Simulation summary

According to DFT (PBEsol), Mg$_{6}$SSe$_{4}$Te in No. 156 has a density of 3.231 g/cm³, a mean distance to the nearest neighbour of 2.558 Å, a lattice constant a of 4.217 Å, a lattice constant c of 20.74 Å and a mean distance from the Mg site to its 4 nearest neighbours of 2.588 Å.
At the DFT (PBEsol) level, BaTiO3 in Amm2 (+1.2% biaxial strain in the (001) plane) shows a hole mass (harmonic mean over directions) of 1.206 m_e, an energy relative to the unstrained cell of 3.628 meV/atom and a mean in-plane stress, positive in tension of 3.942 GPa.
At the MS2 level, NbLuO$_{4}$ in No. 115 (remark: doubtful: it includes the strain energy of another functional's geometry) shows a formation energy of -3.0 eV per atom.
At the DFT (PBEsol) level, RuZrSi in No. 189 (+2% biaxial strain parallel to (11$\bar{2}$0)) shows a density of states within about 0.2 eV of the Fermi level of 0.453 states/eV per atom, an energy relative to the unstrained cell of 13.00 meV/atom and a mean in-plane stress, positive in tension of 6.789 GPa.
According to DFT (PBEsol), MoIrO$_{5}$ in No. 38 (-0.8% biaxial strain parallel to (001)) has a longest distance from Ir to its first shell of neighbours of 2.047 Å and a strain normal to the (001) plane of 0.355 %.
At the DFT-LDA level, SnMgO$_{2}$ in No. 99 (remark: doubtful: it includes the strain energy of another functional's geometry) shows a formation energy of -2.0 eV per atom.
At the DFT (PBEsol) level, Sn$_{2}$In$_{2}$Cu in No. 15 (ε = -4.5% along [010], all other strain components zero) (remark: doubtful) shows a uniaxial stress, positive in tension of -4.202 GPa.
At the LDA (VWN) level, Al$_{2}$AsN in No. 123 (-1.5% [100] uniaxial strain) shows a calculated band gap of 0.0 eV.
According to DFT (PBEsol), Sn$_{2}$GeSi in No. 115 (-0.5% biaxial strain parallel to (001)) has a lowest optical phonon at the zone centre (negative if imaginary) of 58.35 cm⁻¹.
At the DFT (PBE) level, Sr2HfSnO6 in P4/mbm shows a lowest optical phonon at the zone centre (negative if imaginary) of -72.04 cm⁻¹, a mean electronic relative permittivity of 4.331, a long-wavelength refractive index (mean over directions) of 2.081 and a birefringence (extraordinary less ordinary index) of 0.037.
When unstrained InSe (P63/mmc) is measured, the band gap is 1.34 eV (12 K, photoluminescence). At the r2SCAN+D3(BJ)-ATM level, beta-InSe in No. 194 (under biaxial strain of -4.5% in the (0001) plane, other dimensions fixed) shows a calculated band gap of 1.6 eV.
According to MACE-MPA-0 (machine-learned potential), PbGaCo$_{4}$Mn$_{2}$ in No. 166 (remark: without LO-TO splitting) has a highest zone-center phonon frequency of 241 cm⁻¹.